compound	symmetry	case	functional	remark	result	experiment
In₂Ga₂Se₃Te	No. 156	-	PBE+D3(BJ)	-	a 3.968 Å; cell parameter along the c axis 16.46 Å; mass per unit volume 5.429 g/cm3; mean nearest-neighbour distance 2.603 Å; shortest Ga–neighbor distance in the first coordination shell 2.540 Å; maximum distance from Ga to its first-shell neighbors 2.620 Å	-
Na₂VO₃	No. 36	-	DFT-PBE	doubtful: it includes the strain energy of another functional's geometry	formation energy per atom -2.1 eV atom⁻¹	-
Mg₃Zn₂CdO₆	No. 6	-2.4% uniaxial strain along [010]	DFT-PBEsol	-	E_strain 2.538 meV per atom; σ_uniaxial (tensile > 0) -2.649 GPa	-
PtNiTe2	R3m	+0.75% biaxial strain in the (0001) plane	PBE+D3(BJ)	-	electronic DOS in a window of about ±0.2 eV centered on the Fermi energy 0.522 states/eV per atom; average Fermi velocity 6.975 10⁵ m/s; E_strain 1.159 meV per atom; mean in-plane stress σ_∥ (positive = tensile) 1.194 GPa	-
HfZr3N4	P4/mmm	+2.4% biaxial strain in the (001) plane	RPBE	doubtful: it includes the strain energy of another functional's geometry	E_strain 9.345 meV per atom	-
L10 NiPt	P4/mmm	spins ferromagnetic	DFT-r2SCAN	doubtful: it includes the strain energy of another functional's geometry	formation energy per atom -0.1 eV atom⁻¹	Pt0.5Ni0.5 (alloy, Fm-3m): formation enthalpy -9.264 kJ/mol (298 K, solid solution, from solid Pt and Ni)
Nb₂TiVO₈	No. 47	-	DFT-PBE	-	net magnetic moment μ 0.2 μ_B/atom	-
epsilon-dititanium nitride	-	-3% uniaxial strain along [100]	DFT-PBE	without LO-TO splitting	ω_max(Γ) 631 cm^-1	-
cubic potassium hexachlorostannate	No. 225	-	PBE0	-	theoretical E_g^dir 4.463 eV	-
V4CP2	P-62m	-	DFT-PBE	-	mean atomic volume 12 Å^3/atom	-
Pb₃ZrNb₂O₉	No. 6	on the lattice of Pb3ZrTi2O9	SCAN	-	electronic DOS in a window of about ±0.4 eV centered on the Fermi energy 0.300 states/eV per atom	-
B20-type manganese monogermanide	-	-	SevenNet-l3i5 (machine-learned potential)	-	mean atomic volume 13 Å^3/atom	-
ordered Sn₀.₆₂₅Ge₀.₃₇₅	No. 8	-	DFT-r2SCAN	-	electronic DOS in a window of about ±0.2 eV centered on the Fermi energy 0.048 states/eV per atom	-
In₂GaAs₂Sb	No. 8	+0.8% biaxial strain in the (100) plane	PET-OMat-S (machine-learned potential)	-	E_strain 1.148 meV per atom; mean in-plane stress σ_∥ (positive = tensile) 0.758 GPa	-
In₂RuFeO₆	No. 146	-	WC	-	net magnetic moment μ 0.4 μ_B/atom	-
In₂Ga₂PAs₃	No. 6	-	DFT (LDA)	-	formation energy per atom -0.3 eV atom⁻¹	-
tantalum disulfide (TaS₂)	-	nanosheet	rev-vdW-DF2	-	electronic DOS in a window of about ±0.2 eV centered on the Fermi energy 0.760 states/eV per atom; in-plane ⟨Y_2D⟩ 105.5 N/m	-
magnesium germanium nitride (MgGeN₂)	No. 160	-	PBEsol+D3(BJ)	-	softest optical mode frequency at q = 0 (negative if unstable) 142.7 cm^-1	-
MgCd₂Se₃	No. 4	-1% uniaxial strain along [010]	HSE03	-	theoretical E_g^dir 2.025 eV	-
La₅ScO₉	No. 146	-	SevenNet-l3i5+D3(BJ) (machine-learned potential)	-	C44 48.91 GPa; Voigt-Reuss-Hill Poisson ratio ν_VRH 0.350; v_L (polycrystal) 4.510 km/s; transverse acoustic velocity v_T in polycrystalline form 2.164 km/s; elastic Debye temperature θ_D 289.0 K	-
Rb₃TaNb₂O₉	No. 8	-	DFT-PBE	doubtful: it includes the strain energy of another functional's geometry	formation energy per atom -2.5 eV atom⁻¹	-
Au2Ga	I4/mmm	-	rev-vdW-DF2	without LO-TO splitting	ω_max(Γ) 125 cm^-1	-
GeBi3InTe7	P3m1	-	DFT (LDA)	-	theoretical VBM–CBM gap 0.2 eV	-
LiMn₂O₃	No. 15	-	PW91	not the ground state	electronic DOS in a window of about ±0.4 eV centered on the Fermi energy 0.345 states/eV per atom; spin polarization near the Fermi level -5.07 %; maximum atom-resolved spin moment 4.070 μB	-
W₂Co	No. 69	-	LDA (VWN)	-	theoretical VBM–CBM gap 0.0 eV	-
CoNiBr₄	-	nanosheet	DFT-r2SCAN	-	IP 6.4 eV	-
ordered Sr₀.₅Ca₀.₅S	No. 166	-	MACE-MPA-0 (machine-learned potential)	-	softest optical mode frequency at q = 0 (negative if unstable) 119.0 cm^-1	-
PtGe₂Te₃	No. 71	-	DFT-PBEsol	-	mean atomic volume 23 Å^3/atom	-
linzhiite (iron disilicide)	-	-	DFT-PBE	-	mean atomic volume 13 Å^3/atom	volume 12.88 Å³/atom (diffraction)
ScTaB₂	No. 31	+1.5% biaxial strain in the (010) plane, other dimensions held	DFT-PBEsol	-	mean nearest-neighbour distance 2.158 Å; shortest Ta–neighbor distance in the first coordination shell 2.388 Å; maximum distance from Ta to its first-shell neighbors 2.668 Å	-
Sc4GeAlC2	P-6m2	-3% uniaxial strain along [0001]	DFT-PBEsol	-	theoretical VBM–CBM gap 0.0 eV	-
Mg₂CdCaS₄	No. 8	-	DFT (LDA)	-	formation energy per atom -1.5 eV atom⁻¹	-